First-principles data

We ran SCAN on E-phase NiTiSi and found that its mean density of states in a window of roughly ±0.4 eV centred on E$_F$ is 0.486 states/eV per atom.

We ran PET-MAD-S 1.6+D3(BJ) (machine-learned potential) on Y2Sc3Ga2N7 in Imm2 (remark: without LO-TO splitting) and found that its maximum zone-center phonon frequency (no LO-TO splitting) is 689 cm-1.

When β-indium monoselenide is calculated with r²SCAN+D3(BJ)-ATM, the electron band mass is 0.12 mₑ. As measured, InSe (phase not stated) has an electron mass of 0.143 m_e.

We ran PET-OMat-S (machine-learned potential) on Al$_4$PAs$_3$ in Amm2 and found that its K$_0$ is 71 GPa.

We ran PBEsol+D3(BJ) on Mg3P2 in P-3m1 and found that its calculated band gap is 1.05 eV. Experimentally, Mg3P2 (Ia-3) has a band gap of 1.6 eV (approximate value).

We ran DFT (PBEsol) on BaSrZr2O6 in Pmm2 (-0.5% uniaxial strain along [010]) and found that its distance from strontium to the furthest atom in its first coordination sphere is 3.193 Å and its mean lateral strain ε$_{lat}$ is 0.118 %.

We ran HSE06@PBE on In4Ga2P5As in Pm and found that its calculated band gap is 1.00 eV.

We ran PBE+rVV10L on Ni$_4$GeSi$_3$ in Pm (+2% uniaxial deformation along [010], cell otherwise fixed) and found that its mean density of states in a window of roughly ±0.2 eV centred on E$_F$ is 0.271 states/eV per atom.

When Ge$_2$Si in C2/m is calculated with DFT (PBEsol), the length of lattice vector a is 17.24 Å, the unit-cell edge length b is 3.961 Å, the lattice parameter c is 7.921 Å, the D$_{calc}$ is 4.375 g/cm3, the mean nearest-neighbor separation is 2.401 Å and the lattice angle β of the conventional cell is 103.3 degrees.

When Hg3GaN in Pm-3m is calculated with SevenNet-0 (machine-learned potential), the V/N is 22.3 Å³/atom.

When WGeSi in I4mm (6 GPa) is calculated with r2SCAN meta-GGA, the length of lattice vector a is 3.237 Å, the lattice parameter c is 7.929 Å, the D$_{calc}$ is 11.38 g/cm3, the mean nearest-neighbor separation is 2.605 Å, the min. Ge–1NN distance is 2.600 Å and the distance from germanium to the furthest atom in its first coordination sphere is 2.665 Å.

We ran SevenNet-0+D3(BJ) (machine-learned potential) on CSiO4 in F-43m and found that its longitudinal sound velocity v$_l$ (polycrystalline) is 11.62 km/s, its polycrystalline transverse sound velocity is 5.595 km/s and its Θ$_D$ (elastic) is 784.3 K.

When AlGa$_3$N$_2$As$_2$ in P$\bar{4}$m2 is calculated with DFT-LDA (remark: doubtful), the mean density of states in a window of roughly ±0.2 eV centred on E$_F$ is 0.013 states/eV per atom.

We ran MACE-MPA-0 (machine-learned potential) on Rb$_3$CsSe$_6$ in Cm ((001) plane strained biaxially by -3%) (remark: doubtful: it relaxed to a cell whose proportions differ from the given one's by over 8%) and found that its ΔE vs. the undeformed cell is 4.240 meV atom⁻¹ and its average in-plane normal stress (+ tensile, − compressive) is -0.520 GPa.

When La$_2$Na$_2$Sb$_2$O in Imm2 is calculated with MACE-MPA-0 (machine-learned potential), the E$_f$ is -1.46 eV per atom.

We ran DFT (PBE) on an isolated sheet of GeSSe (ε$_{yy}$ = +2.4%, other strain components zero, y in-plane and ⊥ shortest lattice vector) (remark: doubtful: the gap is so narrow that the bands may be crossed or inverted) and found that its calculated band gap is 0.08 eV.

When Heusler SnMnNi$_2$ in Fm$\bar{3}$m is calculated with DFT (PBEsol), the net spin moment is 0.99 μB per atom. As measured, it has a saturation moment per atom of 1.05 μB (L21, spontaneous magnetisation at 4.2 or 5 K).

When BaTiO$_3$ (BTO) in Amm2 ((001) plane strained biaxially by -2%) is calculated with DFT (PBE), the ΔE vs. the undeformed cell is 10.80 meV atom⁻¹ and the average in-plane normal stress (+ tensile, − compressive) is -6.750 GPa.

When Fe$_3$Mn$_5$Lu$_4$ in P6$_3$/mmc is calculated with DFT (PBE), the net spin moment is 0.46 μB per atom.

When MoWN$_2$ in P$\bar{3}$m1 is calculated with DFT (PBE), the mean density of states in a window of roughly ±0.2 eV centred on E$_F$ is 0.450 states/eV per atom and the average Fermi velocity is 7.234 10⁵ m/s.

We ran PBE0 on RbGeBrI2 in Cm (+2.4% uniaxial strain along [001]) and found that its calculated minimum direct band gap is 2.186 eV.

We ran DFT (PBEsol) on CrWN in P4/nmm (+2% strain applied along the [110] axis) and found that its V/N is 10.6 Å³/atom.

We ran optB86b-vdW on PtTe in Fm$\bar{3}$m and found that its mean density of states in a window of roughly ±0.2 eV centred on E$_F$ is 0.525 states/eV per atom and its average Fermi velocity is 11.36 10⁵ m/s.

When TlSbO2 in P4mm (-2.25% biaxial strain in the (001) plane) is calculated with GW (G0W0 from PBE) (remark: doubtful: the step to a band edge, which was taken from another method's bands, may not hold here), the calculated band gap is 1.33 eV.

When SnGeSSe in Pmc2$_1$ is calculated with DFT (PBEsol), the length of lattice vector a is 3.916 Å, the unit-cell edge length b is 4.224 Å, the lattice parameter c is 10.98 Å, the D$_{calc}$ is 5.529 g/cm3 and the mean nearest-neighbor separation is 2.509 Å.

We ran DFT (PBEsol) on In$_2$MgGeO$_6$ in P4/mmm and found that its mean density of states in a window of roughly ±0.2 eV centred on E$_F$ is 0.272 states/eV per atom.

When Sc4Te3 in R-3m is calculated with DFT (PBE), the V/N is 26.2 Å³/atom.

When an isolated sheet of SnGeSb$_4$Te$_8$ (ε$_{yy}$ = +1.6%, other strain components zero, y in-plane and ⊥ shortest lattice vector) is calculated with DFT (PBE) (remark: doubtful: the k-points may have missed a band edge, or a crossing of bands), the ionisation energy is 5.13 eV.

When TiSSe in P3m1 is calculated with PBE+D3(BJ), the K$_0$ is 42 GPa.

We ran PET-MAD-S 1.6 (machine-learned potential) on HfMoN2 in P-3m1 (+2% biaxial strain in the (11-20) plane) and found that its V/N is 11.3 Å³/atom.

When AlGaP$_2$ in R3m ((0001) plane strained biaxially by -1.5%) is calculated with DFT (PBE) (remark: without LO-TO splitting), the maximum zone-center phonon frequency (no LO-TO splitting) is 452 cm-1.

When 3C-silicon carbide (2 GPa) is calculated with SevenNet-l3i5 (machine-learned potential), the V/N is 10.4 Å³/atom. In experiments on SiC (F-43m) at ambient pressure, the volume is 10.35 Å³/atom (diffraction).